Computed values

## ordered Ge0.5Si5.5C [R3m]
PBEsol results
lowest zone-centre optic mode frequency (negative when imaginary): 56.87 1/cm

## PtCu2Al [I-4m2]
PBEsol results
lowest zone-centre optic mode frequency (negative when imaginary): 112.0 1/cm

## LuSbS [I4/mmm], at the lattice parameters of LuSbSe
MACE-MPA-0 (machine-learned potential) results
lowest zone-centre optic mode frequency (negative when imaginary): -32.68 1/cm

## CdInAsS [R3m]
PET-MAD-S 1.6 (machine-learned potential) results
lowest zone-centre optic mode frequency (negative when imaginary): 40.45 1/cm

## SrCaCo4Ge4 [Cmmm]
PBEsol results
lowest zone-centre optic mode frequency (negative when imaginary): 100.5 1/cm

## CuCNTe [R3m]
PET-OMat-S+D3(BJ) (machine-learned potential) results
lowest zone-centre optic mode frequency (negative when imaginary): 102.6 1/cm
directionally averaged lattice thermal conductivity κL at 300 K: 3.482 W/m·K
lattice thermal conductivity κ⊥ (normal to c) at 300 K: 2.900 W/m·K
phonon thermal conductivity along the c-axis at 300 K: 4.645 W/m·K
average lattice thermal conductivity of the isotopically pure crystal at 300 K: 3.497 W/m·K

## PdTe2 [P-3m1], -2% uniaxial strain along [11-20]
rev-vdW-DF2 results
lowest zone-centre optic mode frequency (negative when imaginary): 77.90 1/cm

## TiRh4Zn2Mg [P4/mmm]
PET-OMat-S (machine-learned potential) results
lowest zone-centre optic mode frequency (negative when imaginary): 96.15 1/cm

## ScAg5 [P4/mmm]
PBEsol results
lowest zone-centre optic mode frequency (negative when imaginary): 81.18 1/cm

## 10H-ZnS [P63mc], +0.75% biaxial strain in the (11-20) plane
PBEsol results
lowest zone-centre optic mode frequency (negative when imaginary): 27.18 1/cm
direction-averaged optical dielectric constant: 6.088
isotropically averaged refractive index n(λ → ∞): 2.467
experimental value: unstrained ZnS (phase not stated): electronic permittivity 5.17, refractive index 2.36 (Ag-activated scintillator)

## TiCrNiAl [F-43m]
r2SCAN results
lowest zone-centre optic mode frequency (negative when imaginary): 143.3 1/cm

## ScGe2 [Cmcm], uniaxial strain ε = +3.6% along [001]
r2SCAN results
lowest zone-centre optic mode frequency (negative when imaginary): 81.07 1/cm

## wurtzite ZnSe, uniaxial strain ε = -0.5% along [11-20]
PBEsol+U results
lowest zone-centre optic mode frequency (negative when imaginary): 51.49 1/cm
direction-averaged optical dielectric constant: 7.045
isotropically averaged refractive index n(λ → ∞): 2.654
experimental value: unstrained ZnSe (F-43m): electronic permittivity 5.9, refractive index 2.4 (infrared)

## TeSe3O [P1], ε_biax = +2% in the (010) plane, all other strains zero
PBEsol results
lowest zone-centre optic mode frequency (negative when imaginary): 35.08 1/cm

## ZnInCd3 [Cm], at the lattice parameters of ZnInGa3
PET-OMAD-S (machine-learned potential) results
lowest zone-centre optic mode frequency (negative when imaginary): 47.55 1/cm

## ordered In0.75Ga0.25P0.75As0.25 [Pm], under biaxial strain of -2.25% in the (001) plane
r2SCAN results
lowest zone-centre optic mode frequency (negative when imaginary): 55.79 1/cm

## ordered Ge0.625Si0.375 [Pm], under biaxial strain of +1.2% in the (001) plane
PBEsol results
lowest zone-centre optic mode frequency (negative when imaginary): 59.32 1/cm

## HgSnSe [P3m1]
r2SCAN results
lowest zone-centre optic mode frequency (negative when imaginary): 58.16 1/cm

## KScS2 [R-3m]
PBEsol results
lowest zone-centre optic mode frequency (negative when imaginary): 118.1 1/cm
directionally averaged lattice thermal conductivity κL at 300 K: 5.927 W/m·K
lattice thermal conductivity κ⊥ (normal to c) at 300 K: 6.858 W/m·K
phonon thermal conductivity along the c-axis at 300 K: 4.063 W/m·K
average lattice thermal conductivity of the isotopically pure crystal at 300 K: 5.986 W/m·K

## Ta5V [P4/mmm], uniaxial [110] strain of +3%, laterally clamped
PET-OMat-S (machine-learned potential) results
lowest zone-centre optic mode frequency (negative when imaginary): 43.58 1/cm

## TiTa2Nb3 [P4/mmm], uniaxial strain ε = +3% along [110]
r2SCAN results
lowest zone-centre optic mode frequency (negative when imaginary): 43.05 1/cm

## La2Hf2O7 [C2/m]
r2SCAN results
lowest zone-centre optic mode frequency (negative when imaginary): 76.11 1/cm

## Mg2CdZn3S6 [P3m1]
MACE-MPA-0 (machine-learned potential) results
lowest zone-centre optic mode frequency (negative when imaginary): -48.83 1/cm

## Pd3Cu5 [Cmmm], uniaxial strain ε = +0.8% along [001]
r2SCAN results
lowest zone-centre optic mode frequency (negative when imaginary): 69.76 1/cm